crystal & symmetry & system & method & remark & result & observed \\
\hline
ScO$_{2}$ & P$\bar{1}$, #2 & - & r²SCAN & without LO-TO splitting & highest phonon wavenumber at q = 0 (without LO–TO splitting) 1064 cm-1 & - \\
Zr$_{2}$CSb & P6$_{3}$/mmc, #194 & - & AM05 & - & mean atomic volume 17.4 Å³/atom & - \\
SrCu$_{2}$SiS$_{4}$ & I$\bar{4}$2m, #121 & - & SOGGA & - & one-third of the trace of the high-frequency dielectric tensor 7.263; long-wavelength index of refraction (isotropic average) 2.695 & - \\
KLiCdO$_{2}$ & P3m1, #156 & - & MACE-MPA-0 (machine-learned potential) & - & mean atomic volume 15.2 Å³/atom & - \\
monoclinic NiWO$_{4}$ & - & - & SevenNet-0 (machine-learned potential) & not the ground state & mean atomic volume 11.2 Å³/atom & volume = 10.65 Å³/atom (diffraction) \\
WMnCoGa & I4/mmm, #139 & - & MACE-MPA-0 (machine-learned potential) & - & modulus of rigidity (Hill average) 51.06 GPa; isotropic Young's modulus in the Voigt–Reuss–Hill (VRH) scheme 138.1 GPa; highest Γ-point phonon frequency of the simulation cell 225.7 cm-1; isotropic Poisson ratio (VRH) 0.352; isotropic aggregate V$_{P}$ 4.327 km/s; aggregate shear-wave velocity V$_{S}$ 2.067 km/s & - \\
Zr$_{4}$AsN$_{2}$S & P$\bar{6}$m2, #187 & - & AM05 & - & mean density of states in a window of roughly ±0.2 eV centred on E$_{F}$ 0.387 states/eV per atom & - \\
HfPtZn & P$\bar{6}$2m, #189 & - & PBEsol & - & ΔH$_{f}$ -0.81 eV/atom & - \\
Os2O5 & C2/m & - & r²SCAN & - & mean density of states in a window of roughly ±0.2 eV centred on E$_{F}$ 0.322 states/eV per atom; modulus of rigidity (Hill average) 55.52 GPa; isotropic Young's modulus in the Voigt–Reuss–Hill (VRH) scheme 147.6 GPa; isotropic Poisson ratio (VRH) 0.329; isotropic aggregate V$_{P}$ 5.060 km/s; aggregate shear-wave velocity V$_{S}$ 2.556 km/s & - \\
CaN$_{2}$Cl$_{2}$ & C2/m, #12 & - & rVV10 & - & ΔH$_{f}$ -1.59 eV/atom & - \\
Sc4Se3SCl4 & Fmm2 & -2% biaxial strain in the (001) plane & HSE06+D3(BJ) & without LO-TO splitting & highest phonon wavenumber at q = 0 (without LO–TO splitting) 354 cm-1 & - \\
BaLa$_{2}$Hg$_{3}$ & P4/mmm, #123 & using the CaLa$_{2}$Hg$_{3}$ cell parameters & r²SCAN & - & mean density of states in a window of roughly ±0.2 eV centred on E$_{F}$ 0.926 states/eV per atom & - \\
Ta$_{2}$VC$_{3}$ & P$\bar{3}$m1, #164 & - & HSE06 & - & mean density of states in a window of roughly ±0.2 eV centred on E$_{F}$ 0.289 states/eV per atom; modulus of rigidity (Hill average) 236.0 GPa; isotropic Young's modulus in the Voigt–Reuss–Hill (VRH) scheme 575.2 GPa; single-crystal elastic constant C11 643.1 GPa; single-crystal elastic constant C12 167.0 GPa; single-crystal elastic constant C13 210.9 GPa & - \\
Cu$_{4}$SiGeS$_{4}$Te$_{2}$ & Cm, #8 & - & LDA & doubtful: it includes the strain energy of another functional's geometry & ΔH$_{f}$ -0.33 eV/atom & - \\
CaSnO$_{3}$ & Cmcm, #63 & - & r²SCAN & - & relative energy vs. the R$\bar{3}$ polymorph 17.75 meV per atom & - \\
wurtzite BeO & - & - & B3PW91 & - & theoretical E$_{g}$^dir 9.836 eV & band gap = 10.6 eV (wurtzite) \\